Computed values

r2SCAN gives the (110) intermetallic MgLa₂Y surface (P4mm) (thickness t = 7.8 Å) a surface energy γ of 0.83 J/m².
rev-vdW-DF2 predicts that the (100) Y₃AsS₂ surface (Immm) (thickness t = 3.9 Å) has a mean density of states in a window of roughly ±0.2 eV centred on E_F of 0.903 states/eV per atom.
r2SCAN gives the (001) surface of Sc2Zr2N3 (C2/m) (10.9 Å film) a mean NN distance of 2.161 Å, a film thickness (nucleus to nucleus) of 9.226 Å and a shortest nearest-neighbor distance of 2.081 Å.
r2SCAN gives a neutral rhodium monovacancy (next to 4 Ga and 4 Sc) in intermetallic ScRh₄Ga₃ (Pmmm) (cell size N_atoms = 32) a mean density of states in a window of roughly ±0.4 eV centred on E_F of 0.336 states/eV per atom.
r2SCAN gives HfZr₂TiN₄ (hafnium zirconium titanium nitride) (P6̄m2) an E_f of -1.83 eV/atom.
PBEsol gives Ge₂Si₂C (Imm2) a bulk modulus K of 106 GPa.
PBEsol gives a (112̄0) surface slab of Sr₂BiI (strontium bismuth iodide) (thickness ≈ 10 Å, indices referred to the ordered cell, P substituted for the outermost Bi) a conduction band minimum below the vacuum level of 2.27 eV.
HSE06 predicts that a neutral Zn-on-Mg antisite in MgZnO2 (P-4m2) (32-atom cell) has a calculated widest band gap in the vicinity of the Fermi level of 3.318 eV and a calculated HOMO-LUMO gap of 3.318 eV. Experiment gives Mg0.5Zn0.5O (alloy) a band gap of 4.5 eV (film, metastable solid solution).
r2SCAN gives BaIn₂As₂ (barium indium arsenide) (P2/m) an a-axis length of 10.37 Å, a b-axis length of 4.335 Å and a lattice parameter c of 13.45 Å. In experiments on it, a = 10.275, b = 4.301, c = 13.332 Å (monoclinic EuGa2P2 type, single crystal, 200 K, single-crystal X-ray diffraction, on the paper's own axes).
PBEsol gives intermetallic PtAuAgZn (P4mm) a mean density of states in a window of roughly ±0.2 eV centred on E_F of 0.265 states/eV per atom, an average v_F of 10.33 10⁵ m/s, an isotropic shear modulus μ (Hill approximation) of 46.29 GPa, a VRH Young's modulus of 127.0 GPa, an elastic constant C11 of 247.4 GPa and an elastic constant C12 of 107.7 GPa.
DSH predicts that a selenium dopant on a sulfur site in BaMgS₂O₈ (R3̄) (1 of 8 replaced) has a calculated widest band gap in the vicinity of the Fermi level of 9.819 eV and a calculated HOMO-LUMO gap of 9.819 eV.
PBEsol predicts that Co substituting for Pd (site 4 of 4) in Sc3Pd7 (P-1) (1 in 21) has an a-axis length of 4.000 Å, a b-axis length of 5.550 Å, a lattice parameter c of 7.496 Å, a doped-site bond distance d_avg, averaged over the 12 nearest neighbours of 2.755 Å and a relative change in mean atomic volume of -0.723 %.
DSH gives a neutral Te vacancy in MgTe (R-3m) (28-atom cell) a calculated widest band gap in the vicinity of the Fermi level of 2.829 eV and a calculated HOMO-LUMO gap of 2.829 eV. When undoped MgTe (zincblende, F-43m) is measured, the band gap is 3.4 eV (direct, low temperature).
MACE-MPA-0 (machine-learned potential) predicts that a (100) slab of Ta₄N₅ (tantalum nitride) (I4/m) (thickness t = 13.6 Å) has a surface energy γ of 1.86 J/m².
r2SCAN predicts that neutral antisite aluminum on the gold sublattice (12-fold site) in intermetallic Au₃Al₂ (R3̄m) (cell size N_atoms = 35) has a mean density of states in a window of roughly ±0.4 eV centred on E_F of 0.317 states/eV per atom.
vdW-DF-cx predicts that the (101̄1) hexagonal ditantalum nitride surface (P3̄1m) (thickness t = 13.4 Å) has a mean density of states in a window of roughly ±0.2 eV centred on E_F of 0.539 states/eV per atom.
BEEF-vdW predicts that beta-yttrium pyrosilicate has a V/N of 13.4 Å³/atom. As measured, Y2Si2O7 (C2/m) has a volume of 12.92 Å³/atom (280 K, diffraction).
r2SCAN gives the (001) intermetallic Sc₆Ag₅Sn surface (Immm) (thickness t = 21.7 Å) a surface energy γ of 1.28 J/m².
r2SCAN+D3(BJ) gives Br substituting for S (site 7 of 8) in HfNbSn2S8 (P3m1) (1 in 24) (remark: doubtful: the cells may differ in a second way, such as a distortion that only some of them made, so their differences needn't come from the stated change) a mean density of states in a window of roughly ±0.4 eV centred on E_F of 0.289 states/eV per atom.
r2SCAN gives a nitrogen dopant on an oxygen site (site 1 of 3) in V₂O₅ (vanadium(V) oxide) (Fdd2) (doped with 3.33% nitrogen) a total magnetic moment per cell of 1 Bohr magnetons and a largest on-site spin moment of 0.636 Bohr magnetons.
PET-OMat-S (machine-learned potential) gives a (010) slab of Cs₂AgCl₇ (cesium silver chloride) (I4/mmm) (thickness t = 15.1 Å) a surface energy γ of 0.07 J/m².
GAM gives an aluminum dopant on a zinc site (site 2 of 2) in Cd₂Hg₃Zn₃Te₈ (cadmium mercury zinc telluride) (P4̄) (1 of 6 replaced) (remark: doubtful) an energy of substitution of 1.12 eV.
B3LYP gives SnPbGe₄Si₁₀ (Amm2) a calculated bandgap energy of 1.56 eV.
r2SCAN+rVV10 gives a neutral aluminum interstitial in In₅Al₃Sb₈ (indium aluminum antimonide) (Cm) (48-atom cell, chemical potentials of the pure elements) (remark: doubtful: it includes the strain energy of another functional's geometry) an energy of formation of 2.30 eV.
r2SCAN+rVV10 gives a phosphorus dopant on a sulfur site (site 1 of 2) in GaSH (P1) (1 of 8 replaced) a total magnetic moment per cell of 1 Bohr magnetons and a largest on-site spin moment of 0.293 Bohr magnetons.
HSE06 gives LiCO₂ (P2₁/c) a calculated widest band gap in the vicinity of the Fermi level of 5.692 eV and a calculated HOMO-LUMO gap of 5.692 eV.
r2SCAN+D3(BJ) predicts that the (100) surface of Cd2STe (Pmn21) (6.5 Å film) has an ionization potential of 5.77 eV.
r2SCAN predicts that the (110) surface of IrNiSi (F-43m) (7.7 Å film) has a surface energy γ of 2.24 J/m².
HSE06 gives the (100) intermetallic Ta₇Mo surface (I4/mmm) (thickness t = 9.2 Å) (remark: doubtful: it includes the strain energy of another functional's geometry) a surface energy γ of 2.63 J/m².
LDA gives a phosphorus dopant on a sulfur site (site 1 of 2) in AuAgS₄ (gold silver sulfide) (P2/c) (1 of 16 replaced) (remark: doubtful: it includes the strain energy of another functional's geometry) an energy of substitution of 0.69 eV.
MACE-MPA-0 (machine-learned potential) gives a (100) slab of SrRuNiSi₂ (strontium ruthenium nickel silicide) (I4̄m2) (thickness t = 4.0 Å) a surface energy γ of 1.31 J/m².
r2SCAN predicts that neutral antisite copper on the silver sublattice (next to 6 Ag and 6 Cu) in intermetallic Ag₅Cu₄ (P31m) (cell size N_atoms = 27) (remark: doubtful) has a mean density of states in a window of roughly ±0.4 eV centred on E_F of 0.289 states/eV per atom.